Simulation summary

## half-Heusler yttrium platinum bismuth
PBEsol results
density ρ: 11.14 g cm⁻³
⟨d_NN⟩: 2.879 Å
lattice constant a: 6.648 Å
average nearest-neighbor distance at the 4-coordinate Y site: 2.879 Å
observed: a = 6.64 Å (half-Heusler (MgAgAs type), single crystal, X-ray diffraction)

## TaAl (P4/mmm)
r2SCAN results
density ρ: 10.41 g cm⁻³
⟨d_NN⟩: 2.819 Å
lattice constant a: 2.819 Å
c lattice constant: 4.173 Å
average nearest-neighbor distance at the 12-coordinate Ta site: 2.863 Å

## Re2MoO9 (Cmmm)
PBE results
density ρ: 5.621 g cm⁻³
⟨d_NN⟩: 1.896 Å
lattice constant a: 7.397 Å
lattice parameter b: 12.88 Å
c lattice constant: 3.798 Å
average nearest-neighbor distance at the 6-coordinate Re site: 1.898 Å

## NbSiC2 (P63mc)
PBE results
density ρ: 4.854 g cm⁻³
⟨d_NN⟩: 1.967 Å
lattice constant a: 3.206 Å
c lattice constant: 11.14 Å
average nearest-neighbor distance at the 4-coordinate Nb site: 2.087 Å

## AuScSe2 (P3m1)
PBEsol results
density ρ: 6.747 g cm⁻³
⟨d_NN⟩: 2.589 Å
lattice constant a: 4.273 Å
c lattice constant: 6.225 Å
average nearest-neighbor distance at the 4-coordinate Sc site: 2.624 Å

## MnGe2 (I4/mcm)
PBE results
density ρ: 7.488 g cm⁻³
⟨d_NN⟩: 2.549 Å
lattice constant a: 5.952 Å
c lattice constant: 5.012 Å
average nearest-neighbor distance at the 15-coordinate Ge site: 2.936 Å

## ordered Sn1.5Si0.5Pb (P3m1)
PBEsol results
density ρ: 6.471 g cm⁻³
⟨d_NN⟩: 2.743 Å
lattice constant a: 4.570 Å
c lattice constant: 11.33 Å
average nearest-neighbor distance at the 4-coordinate Pb site: 2.856 Å

## HfSiC2 (P3m1)
PBE results
density ρ: 7.219 g cm⁻³
⟨d_NN⟩: 1.992 Å
lattice constant a: 3.319 Å
c lattice constant: 11.12 Å
average nearest-neighbor distance at the 4-coordinate Hf site: 2.130 Å